| Formula | Space group | System | observed | Functional | Volume per atom [Å³ per atom] |
|---|---|---|---|---|---|
| In2AlGaB2As6 | P1 | - | - | PET-OMat-S (machine-learned potential) | 21.6 |
| AgCu5 | P4/mmm | -1.5% uniaxial strain along [110] | - | r2SCAN | 12.4 |
| VNb3C2P2 | P3m1 | - | - | HSE06 | 12.7 |
| Sc2InN3 | P-3m1 | pressurized to 2 GPa | - | HSE06 | 11.6 |
| InCu | Pmma | - | - | SevenNet-l3i5 (machine-learned potential) | 17.8 |
| GaAl3As4 | P-3m1 | - | - | r2SCAN | 18.4 |
| TaAl | Cmmm | - | - | LDA | 16.0 |
| Ca2Mn4PbGe3 | Amm2 | - | - | PBEsol | 18.0 |
| Cr3WSi8 | C222 | - | - | PBEsol | 12.1 |
| Ga3Al3N2As4 | P3m1 | - | - | r2SCAN | 18.8 |
| NaSnBr3 | Cmc21 | ε_biax = +1% in the (010) plane | - | rVV10 | 32.4 |
| Ba2AlTaO6 | Fm-3m | - | - | PBEsol | 12.5 |
| ZrVMo | Imma | - | - | PBEsol | 16.9 |
| Mg3Pd2In | P4/mmm | - | - | MACE-MPA-0 (machine-learned potential) | 18.4 |
| Ni2GeO4 | Fd-3m | +2% biaxial strain in the (001) plane | - | r2SCAN+rVV10 | 10.0 |
| Tb2Mn3CoSi4 | C222 | - | - | PBEsol | 14.8 |
| Zr2MoS6 | C2/m | - | - | r2SCAN+rVV10 | 21.6 |
| Ca6InGaO2 | Fm-3m | at 4 GPa | - | vdW-DF-C09 | 20.5 |
| NiLa3O | Pm-3m | - | - | SevenNet-l3i5 (machine-learned potential) | 25.8 |
| Ga4Al2N3P3 | P3m1 | - | - | r2SCAN | 15.2 |
| BiSeBr | P63mc | +1.5% biaxial strain in the (0001) plane | - | r2SCAN+D3(BJ)+SOC | 32.1 |
| MgTiZnPt | F-43m | - | - | OFR2 | 15.3 |
| LaScGa4 | P6/mmm | - | - | SevenNet-0 (machine-learned potential) | 20.7 |
| CuAuCdGeTe4 | I-4 | - | - | PBEsol | 29.3 |
| AgCuZn2 | P4/mmm | - | - | r2SCAN | 14.0 |
| BaTe | Pm-3m | at 6 GPa | BaTe (Fm-3m) at ambient pressure: volume 42.62 Å³/atom (diffraction) | PBEsol | 31.8 |
| Bi4Se3O4 | Amm2 | ε_biax = -1.2% in the (010) plane | - | r2SCAN | 19.5 |
| TaSb2 | P4/nmm | - | - | PET-OMAD-S (machine-learned potential) | 22.2 |
| Ag4TeSe5 | I4/m | - | - | SevenNet-l3i5 (machine-learned potential) | 22.8 |
| CoAgSn2 | P-3m1 | - | - | PET-OMat-S (machine-learned potential) | 20.3 |
| Ba3PtO4 | I4/mmm | ε_biax = +0.5% in the (001) plane | - | BEEF-vdW | 19.0 |
| CsY2TlTe4 | P-6m2 | - | - | MACE-MPA-0 (machine-learned potential) | 38.0 |